Calculations on orthorhombic HfZr2O6 (space group Pca2_1) with HSE06 yield a calculated smallest valence-to-conduction band separation at the same k-point of 5.64 eV.

With PBE0, we obtain for rhombohedral CaPoO3 (space group R-3) a calculated smallest valence-to-conduction band separation at the same k-point of 4.85 eV, a density of 6.33 g/cm3 and a decomposition energy (negative if stable) of -16 meV per atom.

Calculations on orthorhombic K2ZnSi (space group Cmcm) with HSE06 yield a calculated smallest valence-to-conduction band separation at the same k-point of 1.06 eV.

Calculations on triclinic GdY7Si8O28 (space group P1) with HSE06 yield a calculated smallest valence-to-conduction band separation at the same k-point of 6.98 eV.

With HSE06, we obtain for sulvanite-type Cu3TaSe4 (space group P-43m) a calculated smallest valence-to-conduction band separation at the same k-point of 3.03 eV and a calculated band gap with SOC of 2.42 eV. As measured, Cu3TaSe4 (P-43m) has a band gap of 2.43 eV (powder, optical absorption).

Calculations on rhombohedral hafnium vanadate (space group R-3m) with HSE06 yield a calculated smallest valence-to-conduction band separation at the same k-point of 4.04 eV.

With HSE06, we obtain for Gd4Hf3O12 (space group R3) a calculated smallest valence-to-conduction band separation at the same k-point of 5.50 eV and a calculated band gap with SOC of 5.40 eV.

Calculations on monoclinic Zr2SnO5 (space group P2_1/c) with r2SCANh yield a calculated smallest valence-to-conduction band separation at the same k-point of 3.34 eV, a calculated band gap with SOC of 3.16 eV, a density of 6.15 g/cm3 and a decomposition energy (negative if stable) of 42 meV per atom.

With HSE06, we obtain for CdI2-type anhydrous magnesium chloride a calculated smallest valence-to-conduction band separation at the same k-point of 6.99 eV. Experiment gives MgCl2 (R-3m) a band gap of 9.2 eV.

With HSE06, we obtain for monoclinic Li2AgGaSiS5 (space group P2_1) a calculated smallest valence-to-conduction band separation at the same k-point of 3.53 eV and a density of 3.10 g/cm3.

Calculations on monoclinic yttrium oxytungstate (space group P2/c) with HSE06 yield a calculated smallest valence-to-conduction band separation at the same k-point of 4.89 eV and a calculated band gap with SOC of 4.81 eV.

With HSE06, we obtain for orthorhombic Cs2SrTaO4F (space group Cmcm) a calculated smallest valence-to-conduction band separation at the same k-point of 5.74 eV.